formula  symmetry  case  functional  remark  result  experimental value
rhombohedral Zr$_{2}$CO  R-3m, rhombohedral  at 7.5 GPa  GGA-PBEsol  -  lattice parameter a 3.227 Å; c-axis lattice parameter 15.92 Å; ρ 7.304 g/cm³; average nearest-neighbor distance 2.264 Å; mean bond length between the C site and its 6 nearest neighbours 2.240 Å  -
Mg3ScAg4  Im-3m  -  GGA-PBE  -  formation enthalpy -0.22 eV atom⁻¹  -
Fe5Pt3  Im-3m  -  MACE-MPA-0 (machine-learned potential)  without LO-TO splitting  maximum zone-center phonon frequency (no LO-TO splitting) 248 cm-1  -
trigonal AgYSe$_{2}$  P3m1, trigonal  on the lattice of AgBiSe2  GGA-PBE  -  computed band gap 1.09 eV  -
GaAl7P8  R3m  -  GGA-PBEsol  -  lattice parameter a 3.866 Å; c-axis lattice parameter 75.74 Å; ρ 2.572 g/cm³; average nearest-neighbor distance 2.366 Å  -
InP  -  +3.6% shear strain between [110] and [001]  GGA-PBE  -  average nearest-neighbor distance 2.565 Å; smallest first-neighbour distance of phosphorus 2.565 Å; maximum first-shell P–neighbour separation r$_{max}$ 2.597 Å  -
tetragonal Cs$_{2}$RbCl$_{3}$  I4/mmm, tetragonal  -  GGA-PBE  -  cell volume per atom 42.2 A^3/atom  -
orthorhombic ordered W$_{0.5}$Mo$_{0.5}$  Cmmm, orthorhombic  +1.6% biaxial strain in the (100) plane  r²SCAN  -  cell volume per atom 16.2 A^3/atom  -
CdI2-type VCl$_{2}$  -  -  PBE+D3(BJ)  not the ground state  elastic constant C$_{44}$ 7.95 GPa; maximum local spin moment 2.633 μ_B; Poisson's ratio (Voigt–Reuss–Hill average) 0.265  -
rhombohedral ordered Ge$_{1.5}$Si$_{1.5}$N$_{4}$  R3, rhombohedral  -1.6% biaxial strain in the (10-10) plane  GGA-PBEsol  doubtful  hole effective mass (harmonic mean over directions) 1.383 mₑ; energy difference ΔE with respect to the unstrained lattice 7.635 meV/atom  -
monoclinic ZrPtSe$_{4}$  P2/m, monoclinic  -  WC  doubtful: it includes the strain energy of another functional's geometry  formation enthalpy -0.78 eV atom⁻¹  -
rocksalt LiBr  Fm-3m, cubic  -  PBE+D3(BJ)  -  computed band gap 5.22 eV  band gap = 7.6 eV (rock salt, mostly low-temperature values)
wurtzite AlSb  P6$_{3}$mc, hexagonal  -2.25% uniaxial strain along [0001]  HSE06@PBE  -  computed band gap 1.36 eV  unstrained AlSb (sphalerite, F-43m): band gap = 1.6 eV (298 K)
orthorhombic Ba$_{2}$Sn$_{3}$  Immm, orthorhombic  -  MACE-MPA-0 (machine-learned potential)  -  bulk modulus 29 GPa  -
CaSnO$_{2}$  -  2D sheet  HSE06@PBE  -  computed band gap 2.65 eV  -
rhombohedral BaNb$_{3}$O$_{6}$  R3m, rhombohedral  -  GGA-PBEsol  -  cell volume per atom 12.2 A^3/atom  volume = 13.19 Å³/atom (diffraction)